Computed values

Compound, Space group, Theory, Result, experimental value
AlPSi, #44, HSE06, computed minimum direct energy gap 2.04 eV; density ρ 2.32 g/cm³; decomposition energy (negative if stable) 109 meV per atom, -
BiSCl, Pnma, HSE06, computed minimum direct energy gap 2.62 eV, band gap = 1.9 eV (powder)
AlAs, -, HSE06, computed minimum direct energy gap 2.87 eV, "smallest direct gap = 3.14 eV (zincblende, 300 K, transmission)"
CaI₄Si, #11, HSE06, computed minimum direct energy gap 2.83 eV, -
LaS₃Sb, #33, HSE06, computed minimum direct energy gap 2.05 eV, -
InOI, Pmmn, vdW-DF3-opt2, computed minimum direct energy gap 1.12 eV, -
H₂Mg₂SiSr, #164, r2SCAN, computed minimum direct energy gap 1.10 eV, -
NNaSn, #186, HSE06, computed minimum direct energy gap 2.24 eV, -
CaCdO₃Sr, #12, HSE06, computed minimum direct energy gap 4.03 eV; density ρ 5.48 g/cm³; decomposition energy (negative if stable) 25 meV per atom, -
AcIO, #129, r²SCAN+rVV10, computed minimum direct energy gap 4.23 eV, -
AuSbO4, Cmmm, HSE06, computed minimum direct energy gap 2.67 eV, -
AlLiTe₂, #122, HSE06, computed minimum direct energy gap 3.08 eV; computed fundamental gap including spin–orbit effects 2.84 eV, -
Ag₃IS₃Te, #160, HSE06, computed minimum direct energy gap 1.92 eV, -
H₅K₂N, #8, HSE06, computed minimum direct energy gap 4.57 eV, -
FO₅Ti₂Y, #8, HSE06, computed minimum direct energy gap 5.12 eV, -
Ca₃NSb, #194, HSE06, computed minimum direct energy gap 1.55 eV; computed fundamental gap including spin–orbit effects 1.43 eV, -
K₂NbO₆Ta, #160, PBEsol, computed minimum direct energy gap 2.08 eV; computed fundamental gap including spin–orbit effects 2.02 eV, KTa0.5Nb0.5O3 (alloy): band gap = 3.6 eV
AuKTe, #194, HSE06+D3, computed minimum direct energy gap 0.13 eV; density ρ 7.04 g/cm³; decomposition energy (negative if stable) -42 meV per atom, -
matlockite-type BrFSr, -, r²SCAN+rVV10, computed minimum direct energy gap 5.75 eV, -
I₃Rh, #12, HSE06, computed minimum direct energy gap 2.01 eV, optical gap = 1.2 eV (powder)
α-PbO2-type O₂Sn, #60, HSE06, computed minimum direct energy gap 3.13 eV, "O2Sn (Pbcn): band gap = 3.74 eV (film, optical transmission)"
O₃TiTl₂, #63, HSE06, computed minimum direct energy gap 3.29 eV, -
InKTe₄Y₂, #166, r²SCAN+rVV10, computed minimum direct energy gap 1.59 eV, -
GaGeMgN₃, #4, HSE06, computed minimum direct energy gap 3.81 eV; density ρ 4.98 g/cm³, -
P₂S₇Ti, #5, r²SCAN+rVV10, computed minimum direct energy gap 1.23 eV, -
TeSe5, C2, HSE06, computed minimum direct energy gap 1.03 eV, -
CdClI, #156, HSE06, computed minimum direct energy gap 3.05 eV, -
zinc-blende CdSe, #216, HSE06, computed minimum direct energy gap 1.51 eV, "band gap = 1.7 eV (sphalerite, 300 K, direct)"
Ag2GaSe2I, Cc, HSE06, computed minimum direct energy gap 1.65 eV, -
As₁₂Sn₃Sr₁₄, #146, HSE06, computed minimum direct energy gap 1.52 eV; computed fundamental gap including spin–orbit effects 1.47 eV, -
Ag2GeS3, Cmc21, HSE06, computed minimum direct energy gap 1.81 eV, "smallest direct gap = 2.13 eV (powder, UV-vis diffuse reflectance)"
Cs2Te, Pnma, HSE06, computed minimum direct energy gap 2.65 eV, band gap = 3.3 eV